Computed values

When ordered SrGa₁.₅Al₀.₅ (P-6m2) is calculated with r2SCAN, the volume per atom is 26.2 Å^3/atom. When TiCu (Pmma) is calculated with HSE06 (remark: doubtful: it relaxed to a cell whose proportions differ from the given one's by over 8%), the volume per atom is 14.5 Å^3/atom. As measured, TiCu (P4/mmm) has a volume of 14.08 Å³/atom (diffraction).